{"compound": "ordered Ge0.5Sn2.5N4", "space_group": "Pm, No. 6", "system": "ε_biax = +1% in the (001) plane", "method": "PBE", "lattice constant a [Å]": 8.788, "unit cell dimension b [Å]": 3.443, "lattice parameter c [Å]": 8.772, "D_calc [g/cm^3]": 5.621, "average distance from each atom to its closest neighbor [Å]": 2.003, "shortest Ge nearest-neighbour distance [Å]": 1.856}
{"compound": "GdYH2O4", "space_group": "Pm, No. 6", "method": "MACE-MPA-0 (machine-learned potential)", "min. optical phonon freq. at Γ (imag. as negative) [cm-1]": 136.6}
{"compound": "ordered SnTe0.75Se0.25", "system": "atomically thin sheet, lattice fixed to that of Ge4Te3Se", "method": "PBE", "remark": "doubtful", "electron work function [eV]": 3.50}
{"compound": "SnSi5C6", "space_group": "P3m1, No. 156", "system": "ε_biax = -2.4% in the (0001) plane", "method": "PBE", "theoretical lowest direct band-gap energy E_dir [eV]": 1.997}
{"compound": "TaAl", "space_group": "P-6m2, No. 187", "method": "LDA", "density of states within about 0.2 eV of the Fermi energy [states/eV per atom]": 0.496, "Fermi-surface average of v_F [10⁵ m/s]": 5.911, "energy per atom referenced to the CuPt-type structure [meV/atom]": -112.0}
{"compound": "ordered Hf0.5Zr0.5N", "space_group": "P-6m2, No. 187", "system": "+1.6% strain applied along the [1-100] axis", "method": "PBEsol", "remark": "doubtful", "Fermi-surface average of v_F [10⁵ m/s]": 4.734}
{"compound": "ordered Ge0.7Si0.3", "space_group": "R3m, No. 160", "method": "PBE", "min. optical phonon freq. at Γ (imag. as negative) [cm-1]": 50.97}
{"compound": "TiZr2S3Se3", "space_group": "P3m1, No. 156", "method": "SevenNet-0 (machine-learned potential)", "remark": "doubtful: it includes the strain energy of another functional's geometry", "ΔH_f [eV/atom]": -1.32}
{"compound": "PbFCl", "space_group": "F-43m, No. 216", "experimental value": "PbFCl (P4/nmm): optical gap 4.59 eV (single crystal, transmission edge)", "method": "HSE06@PBE", "theoretical lowest direct band-gap energy E_dir [eV]": 5.113}
{"compound": "In3Ga2Sb2As3", "space_group": "R3m", "method": "SevenNet-0 (machine-learned potential)", "remark": "without LO-TO splitting", "highest-frequency Γ mode without LO–TO splitting [cm-1]": 201}
{"compound": "TiTaSi2", "space_group": "Pm, No. 6", "system": "at a pressure of 7.5 GPa", "method": "r2SCAN", "theoretical E_g [eV]": 0.00}
{"compound": "YLuSi2O7", "space_group": "C2, No. 5", "system": "+1.6% [001] uniaxial strain, lateral dimensions fixed", "method": "PBE", "theoretical lowest direct band-gap energy E_dir [eV]": 4.853}
{"compound": "Te-I", "system": "(0001) biaxial strain, ε_∥ = +3%, ε_⊥ = 0", "method": "PBEsol+D3", "strain energy E_s [meV/atom]": 13.43, "half-trace of the in-plane stress tensor (compression negative) [GPa]": 2.110}
{"compound": "AlBN2", "space_group": "Pmma, No. 51", "system": "at a pressure of 3 GPa", "method": "HSE06@PBE", "theoretical lowest direct band-gap energy E_dir [eV]": 4.151}
{"compound": "ZrHf2NbN4", "space_group": "Cmmm, No. 65", "method": "PET-MAD-S 1.6 (machine-learned potential)", "bulk modulus [GPa]": 229}
{"compound": "W2MoTaS8", "space_group": "P3m1, No. 156", "method": "PBE+D3(BJ)", "mean atomic volume [Å^3/atom]": 17.7}
{"compound": "BaPt5", "space_group": "P6/mmm", "system": "-1.5% biaxial strain in the (0001) plane, other dimensions held", "method": "r2SCAN", "average distance from each atom to its closest neighbor [Å]": 2.761, "shortest Pt nearest-neighbour distance [Å]": 2.678, "d_max from Pt to its first coordination shell [Å]": 2.750}
{"compound": "BaAu4P2", "space_group": "R-3m, No. 166", "method": "PBE", "lattice constant a [Å]": 4.510, "lattice parameter c [Å]": 25.62, "D_calc [g/cm^3]": 10.90, "average distance from each atom to its closest neighbor [Å]": 2.674}
{"compound": "Co4Pt3Pd", "space_group": "Pmmm, No. 47", "system": "at a pressure of 8 GPa", "method": "EAM (force field)", "mean atomic volume [Å^3/atom]": 12.5}
{"compound": "Co2NiCu", "space_group": "Imm2, No. 44", "method": "PBEsol", "density of states within about 0.2 eV of the Fermi energy [states/eV per atom]": 1.093, "Fermi-surface average of v_F [10⁵ m/s]": 2.565, "spin polarization near the Fermi level [%]": -71.29, "highest spin moment of any atom [μ_B]": 1.627}
{"compound": "RbCdF3", "space_group": "Pm-3m, No. 221", "system": "ε_biax = -1.5% in the (110) plane", "method": "PBE", "mean atomic volume [Å^3/atom]": 18.0}
{"compound": "In2B2SbAs2P", "space_group": "Pmm2, No. 25", "method": "PBE", "D_calc [g/cm^3]": 5.357, "average distance from each atom to its closest neighbor [Å]": 2.297, "lattice constant a [Å]": 3.834, "unit cell dimension b [Å]": 7.627, "lattice parameter c [Å]": 5.871, "average distance from the B site to its 4 nearest neighbors [Å]": 2.225}
{"compound": "Rb2MnI6O18", "space_group": "R-3, No. 148", "method": "PBE+U", "mean atomic volume [Å^3/atom]": 16.9}
{"compound": "Cu3Al", "space_group": "Pmmm, No. 47", "method": "EAM (force field)", "remark": "doubtful: it relaxed to a cell whose proportions differ from the given one's by over 8%", "mean atomic volume [Å^3/atom]": 12.3}